DFT results

When Al1 Ga1 In1 O6 Sc1 in Cm (uniaxially strained by +3% along [010]) is calculated with r²SCANh (remark: doubtful: it includes the strain energy of another functional's geometry), the energy relative to the unstrained cell is 7.992 meV/atom.

When ordered Mg0.75Zn0.25O in Pm-3m (shear strain of +0.75% between the [001] and [110] directions) is calculated with r2SCAN, the theoretical smallest direct gap is 4.260 eV.

When Li2 S4 Sn1 Sr1 in I-42m (uniaxially strained by +1.2% along [100]) is calculated with GW (G0W0 from PBE), the theoretical smallest direct gap is 3.957 eV. As measured, unstrained Li2 S4 Sn1 Sr1 (I-42m) has a band gap of 3.1 eV (powder, optical absorption edge).

We ran PBE0@PBE on orthorhombic perovskite strontium stannate in Pnma and found that its theoretical band gap is 4.16 eV. As measured, it has an optical gap of 4.1 eV (roughly, an indirect gap, at an unstated temperature).

When B8 Cr1 Mn1 in C2/m is calculated with PBEsol, the volume is 7.2 Å³/atom.

When ordered Mg0.25Zn0.75O in Pm (Pm ordered phase, 42% dissimilar pairs) is calculated with PET-OMat-S (machine-learned potential), the volume is 12.4 Å³/atom.

When WMoN2 in P-3m1 is calculated with PBEsol, the density is 12.91 g/cm³, the mean distance to the nearest neighbour is 2.148 Å, the lattice constant a is 2.833 Å and the lattice constant c is 22.79 Å.

When Al1 Co1 Nb2 S2 in Pm is calculated with PBE, the lattice constant a is 5.028 Å, the lattice constant b is 3.348 Å, the lattice constant c is 5.920 Å, the density is 6.057 g/cm³, the mean distance to the nearest neighbour is 2.349 Å and the β of the conventional cell is 112.5 °.

When Hf1 O8 Sn1 V2 in I-42m is calculated with r2SCAN, the largest spin moment on one atom is 1.130 μB.

When bismuth(III) oxide in P-3m1 is calculated with PBE+D4, the volume is 15.7 Å³/atom. In experiments on Bi2O3 (P-421c), the volume is 16.91 Å³/atom (diffraction).

When a two-dimensional crystal of ordered W0.5Mo0.5Se2 (in-plane εxx = εyy = -1%) is calculated with PBE, the hole mass (harmonic mean over directions) is 0.556 m_e, the energy relative to the unstrained cell is 3.077 meV/atom and the mean in-plane stress, positive in tension is -1.434 N/m.

We ran MACE-MPA-0 (machine-learned potential) on Cl1 P1 W1 in P-6m2 (remark: doubtful: it includes the strain energy of another functional's geometry) and found that its formation energy is -0.01 eV/atom.